YSc4InN6 (C2)
functional: GGA-PBE
remark: without LO-TO splitting
highest zone-center phonon frequency: 599 cm-1

silica (Pna2<sub>1</sub>), +0.8% uniaxial strain along [001]
functional: MACE-MPA-0 (machine-learned potential)
remark: without LO-TO splitting
highest zone-center phonon frequency: 1159 cm-1
experiment: unstrained SiO2 (P42/mnm): highest zone-centre phonon = 966.2 cm⁻¹ (Raman)

wurtzite CdSe (P63mc), +1.6% biaxial strain in the (0001) plane
functional: PW91
remark: without LO-TO splitting
highest zone-center phonon frequency: 181 cm-1

Mg2Br3I (P3m1), +3% uniaxial strain along [11-20], other dimensions held
functional: PBE+D3(BJ)
remark: without LO-TO splitting
highest zone-center phonon frequency: 313 cm-1

SiGe (Pmma)
functional: GGA-PBEsol
remark: without LO-TO splitting
highest zone-center phonon frequency: 479 cm-1
experiment: Si0.5Ge0.5 (diamond-type random alloy, Fd-3m): highest zone-centre phonon = 490 cm⁻¹ (film, 300 K, Raman scattering)

PbCdSe<sub>2</sub> (R3m)
functional: GGA-PBE
remark: without LO-TO splitting
highest zone-center phonon frequency: 167 cm-1

Sn<sub>2</sub>SSe (P3m1)
functional: SevenNet-0 (machine-learned potential)
remark: without LO-TO splitting
highest zone-center phonon frequency: 213 cm-1

HfSTe, atomically thin sheet
functional: GGA-PBE
remark: without LO-TO splitting
highest zone-center phonon frequency: 283 cm-1

InAlSbAs (Pmm2)
functional: PET-MAD-S 1.6 (machine-learned potential)
remark: without LO-TO splitting
highest zone-center phonon frequency: 327 cm-1

YSc2N3 (Cmcm), -2.25% uniaxial strain along [010], other dimensions held
functional: GGA-PBE
remark: without LO-TO splitting
highest zone-center phonon frequency: 620 cm-1

In<sub>4</sub>GaP<sub>3</sub>Sb<sub>2</sub> (R3m)
functional: PET-MAD-S 1.6 (machine-learned potential)
remark: without LO-TO splitting
highest zone-center phonon frequency: 323 cm-1

Sn<sub>3</sub>SiGe<sub>4</sub> (P3m1), -1.5% biaxial strain in the (11-20) plane, other dimensions held
functional: GGA-PBE
remark: without LO-TO splitting
highest zone-center phonon frequency: 356 cm-1